First-principles data

We ran r2SCAN+D4 on 2H-tungsten telluride and found that its density is 9.38 g/cm³ and its energy above competing phases is 31 meV/atom. Measurements on WTe2 (orthorhombic, Pmn21) find a density of 9.43 g/cm³ (298 K).

When OsRh (space group P-6m2) is calculated with r2SCAN, the density is 17.59 g/cm³, the energy above competing phases is 64 meV/atom, the cohesive energy is 6.72 eV/atom and the states at Fermi level is 0.87 per eV per atom.

When Mn4Se3S (space group Pmm2, no. 25) is calculated with r2SCAN+rVV10, the volume is 19 Å³ per atom.

When YRuP (space group Pnma, no. 62) is calculated with BEEF-vdW, the net magnetic moment is 0.0 μB per atom.

When ThRhH3 (space group Pm-3m, no. 221) is calculated with r2SCAN, the theoretical band gap is 0.0 eV.

When Li2Ca4Si2O9 (space group I-42m, no. 121) is calculated with r2SCAN, the energy above competing phases is 50 meV/atom.

When Li2AgPb (space group F-43m, no. 216) is calculated with PBEsol with the coupling to phonons, with spin-orbit coupling, the Sommerfeld coefficient γ, with spin-orbit coupling is 3.80 mJ/(mol K²).

When ThSbN (space group P4/nmm, no. 129) is calculated with r2SCAN+rVV10, the volume is 23 Å³ per atom.

We ran PBEsol, at 300 K with vibrations on rock-salt scandium monosulfide (space group Fm-3m, no. 225) and found that its volume at 300 K with vibrations by PBEsol is 17.28 Å³ per atom. Measurements on it find a volume of 17.23 Å³/atom (diffraction).

We ran r2SCAN on CaPdGe3 (space group I4mm) and found that its theoretical band gap is 0.0 eV.

When CaBe2Ge2-type GdIr2Si2 is calculated with r2SCAN, the net magnetic moment is 0.0 μB per atom.

We ran r2SCAN on Ca3AgHg2Pb3 (space group P-6m2, no. 187) and found that its density is 8.41 g/cm³, its cohesive energy is 2.55 eV/atom and its states at Fermi level is 0.248 per eV per atom.

When polythene (space group Pnma, no. 62) is calculated with r2SCAN, the volume is 8 Å³ per atom.

When gold monochloride (space group Cmme, no. 67) is calculated with vdW-DF-cx, the formation energy is -0.2 eV per atom. Experimentally, AuCl (I41/amd) has a formation enthalpy of -34.7 kJ/mol (298.15 K).

When chalcopyrite zinc germanium arsenide is calculated with HSE06, the theoretical least direct gap is 0.98 eV, the density is 5.25 g/cm³ and the energy above competing phases is -55 meV/atom. When ZnGeAs2 (I-42d) is measured, the band gap is 1.16 eV (chalcopyrite) and the density is 5.32 g/cm³ (chalcopyrite).

When CsPb2Ta3O10 (space group Amm2, no. 38) is calculated with r2SCAN, the mean electron effective mass is 0.62 electron masses.